Formula, Space group, Case, Method, Result, measured
LaRhAl2, -, "(001) film, about 11 Å thick (on the ordered crystal's own axes), with Sn for the outermost Al", DFT-LDA, density of electronic states g(E) within roughly 0.2 eV on either side of the Fermi level 0.709 states/eV per atom, -
CsGeTaS5, P-1, "(010) surface, 13.2 Å film", GGA-PBEsol, ionisation energy 5.15 eV, -
Zr-Pd-Ni-Al compound Zr2PdNi3Al2, P3m1, "neutral V_Zr defect (next to 6 Al, 7 Ni and 1 Pd), 32-atom supercell", optPBE-vdW, density of electronic states g(E) within roughly 0.4 eV on either side of the Fermi level 0.660 states/eV per atom, -
LaYCu2O2Te2, P4mm, "As_Te defect (site 1 of 2), substitution level 1/8", SG4, computed widest band gap in the vicinity of the Fermi level 1.143 eV; computed HOMO-LUMO gap 0.000 eV, -
Bi4Si3O12, I-43d, "Zr_Bi defect, substitution level 1/8", GGA-PBEsol, computed widest band gap in the vicinity of the Fermi level 3.321 eV; computed HOMO-LUMO gap 0.000 eV, "undoped Bi4Si3O12 (I-43d): optical gap 4.35 eV (single crystal, transmission cut-off wavelength)"
Ca-Ga-Al compound CaGa3Al, I4mm, "Cd_Al defect, substitution level 1/9", PET-OMAD-S (machine-learned potential), substitution energy 0.06 eV, -
rubidium gold copper telluride Rb2AuCuTe2, C2/m, "(0 1 0)-oriented surface, 8.1-Å-thick slab", HISS+SOC, ionisation energy 3.76 eV, -
ordered Hf0.5Ti0.5CoCuAl, P-4m2, "neutral V_Al defect (8-fold site), 32-atom supercell", r²SCAN, density of electronic states g(E) within roughly 0.4 eV on either side of the Fermi level 0.690 states/eV per atom, -